crystal  space group  system  measured  method  theoretical energy band gap [eV]
vacancy-ordered double perovskite Cs2PtI6  -  (111)-oriented surface, 13.0 Å film  bulk Cs2PtI6 (Fm-3m): optical gap = 1.3 eV (powder, UV-vis-NIR with integrating sphere)  GGA-PBEsol  0.61
TiGeSb  P4/nmm  (100) surface, 3.7 Å film  -  GGA-PBEsol  0.00